Simulation summary

## CsEuI3 [P4/mbm]
r2SCAN+rVV10 results
maximum sphere-projected spin moment: 6.93 μ_B
energy by which the best altermagnetic configuration is favored over the best non-altermagnetic one: -0.9 meV per magnetic atom

## MgCrP2O7 [P-1]
r2SCAN+U results
maximum sphere-projected spin moment: 3.05 μ_B

## MgMnPt2 [I4/mmm]
DFT-r2SCAN results
maximum sphere-projected spin moment: 4.10 μ_B

## MnAu5Zn [P4/mmm]
DFT-r2SCAN results
maximum sphere-projected spin moment: 4.40 μ_B

## Ti2NbCu2Zn2 [C2/m]
DFT-r2SCAN results
maximum sphere-projected spin moment: 0.64 μ_B

## KVCl2F2 [Cmmm]
r2SCAN+U results
maximum sphere-projected spin moment: 1.53 μ_B
energy by which the best altermagnetic configuration is favored over the best non-altermagnetic one: -3.6 meV per magnetic atom

## AgTiTeO6 [C2/c]
DFT-r2SCAN results
maximum sphere-projected spin moment: 0.47 μ_B
energy by which the best altermagnetic configuration is favored over the best non-altermagnetic one: -3.0 meV per magnetic atom

## Cu2Te2O5Br2 [P-4]
r2SCAN+U results
maximum sphere-projected spin moment: 0.66 μ_B
energy by which the best altermagnetic configuration is favored over the best non-altermagnetic one: -1.4 meV per magnetic atom
experimental value: ordered moment = 0.395 μB (single crystal, for Cu, 2 K, single-crystal neutron diffraction)

## YCu4Co3O12 [Im-3]
r2SCAN+U results
maximum sphere-projected spin moment: 1.83 μ_B

## Cs2AgBr2F2 [Cmce]
r2SCAN+rVV10 results
maximum sphere-projected spin moment: 0.43 μ_B
energy by which the best altermagnetic configuration is favored over the best non-altermagnetic one: -7.9 meV per magnetic atom

## CaLaCo [Cmcm]
DFT-r2SCAN results
maximum sphere-projected spin moment: 1.56 μ_B

## Hf6CrAs2 [P-62m]
DFT-r2SCAN results
maximum sphere-projected spin moment: 2.04 μ_B